GaSrP(110) [Pnma], 7.7 Å film
functional: HISS+SOC
theoretical smallest direct gap: 0.383 eV

Sr2AuN [R-3m]
functional: HISS
theoretical smallest direct gap: 1.342 eV

ordered Hf0.5Zr0.25Ti0.25Se2 [P2/m], sheet, 1 layer
functional: r2SCAN+D3(BJ)
theoretical smallest direct gap: 0.420 eV

CsK2Cl3 [Immm], (010) surface, 6.6 Å film
functional: HSE12
theoretical smallest direct gap: 6.301 eV

In3BiSe [P21/m], (010) surface, 8.9 Å film
functional: HISS+SOC
theoretical smallest direct gap: 0.594 eV

ordered Sc0.6Ga0.2Al0.2N [Imm2]
functional: HSE06
theoretical smallest direct gap: 2.260 eV

RaSb2O6(11-20) [P-31m], 8.0 Å film
functional: HSE06
theoretical smallest direct gap: 3.950 eV

AlPSe3 [R3], sheet, 1 layer
functional: rVV10
theoretical smallest direct gap: 1.014 eV

digallium pentatelluride(101) [I4/m], 10.3 Å film
functional: N12-SX
theoretical smallest direct gap: 1.682 eV
measured: Ga2Te5 (I4/m): smallest direct gap = 1.36 eV (film, optical absorption corrected for scattering)

ZrAg2Cl6 [R-3]
functional: HSE06
theoretical smallest direct gap: 3.941 eV

AgRb2PS4 [P-1]
functional: HSEsol
theoretical smallest direct gap: 3.393 eV
measured: band gap = 2.6 eV (298 K, diffuse reflectance)

CaZnP [C2/m], (110) surface, 3.7 Å film
functional: HSEsol
theoretical smallest direct gap: 1.235 eV

TlLaSSe(11-20) [R3m], 4.3 Å film
functional: N12-SX
theoretical smallest direct gap: 3.278 eV

ordered Li3As0.5Sb0.5 [P-6m2]
functional: HSE06
theoretical smallest direct gap: 2.248 eV

Cs2ThCl6 [Fm-3m], (111) surface, 6.2 Å film
functional: HSEsol
theoretical smallest direct gap: 6.631 eV

Po3Bi2 [R-3m], sheet, 2 layers
functional: HSEsol
theoretical smallest direct gap: 0.564 eV

NaClF2(10-10) [R-3m], 6.5 Å film
functional: HSE06
theoretical smallest direct gap: 3.730 eV

RhAgCs2F6(110) [Fm-3m], 12.4 Å film
functional: HSE12
theoretical smallest direct gap: 3.783 eV

Ba2OHI, (100) film, about 12 Å thick (on the ordered crystal's own axes), with Pb for the outermost Ba
functional: r²SCAN
theoretical smallest direct gap: 2.772 eV

ordered WS1.5Te0.5 [P2/m], sheet, 2 layers
functional: LDA
theoretical smallest direct gap: 1.407 eV

In4AlN5 [I-4m2], (100) surface, 3.4 Å film
functional: PBEsol+D3(BJ)
remark: doubtful: the cells may differ in a second way, such as a distortion that only some of them made, so their differences needn't come from the stated change
theoretical smallest direct gap: 0.941 eV

Cs2Cd2SnTe4 [C2/m]
functional: HSE06
theoretical smallest direct gap: 1.827 eV

WMg3O6(010) [P21/c], 10.6 Å film
functional: rev-vdW-DF2
theoretical smallest direct gap: 2.812 eV

Ga4BP4Sb [R3m], (11-20) surface, 3.8 Å film
functional: PBEsol
theoretical smallest direct gap: 1.304 eV

In3Ga2AsSb4 [Cm], (010) surface, 6.7 Å film
functional: r²SCAN
theoretical smallest direct gap: 0.567 eV

BeGeSb2(110) [I-42d], 10.3 Å film
functional: HISS
theoretical smallest direct gap: 1.000 eV

ordered Sn0.4Ge0.6Te [Cm]
functional: r²SCAN
theoretical smallest direct gap: 0.321 eV

MgHN(110) [Ama2], 8.8 Å film
functional: HSE06
theoretical smallest direct gap: 3.436 eV

ordered In0.75Ga0.25Se [Cm], sheet, 1 layer
functional: HSE06+D3(BJ)
theoretical smallest direct gap: 2.469 eV

Sr2AsI(11-20) [R-3m], 4.6 Å film
functional: PBEsol+D3
theoretical smallest direct gap: 1.697 eV

HgPb2O2Cl2(110) [C2/m], 11.0 Å film
functional: SCAN+rVV10
theoretical smallest direct gap: 2.891 eV

CsAsH [C2/m]
functional: HSE06
theoretical smallest direct gap: 1.531 eV
hole effective mass (harmonic mean over directions): 0.569 m_e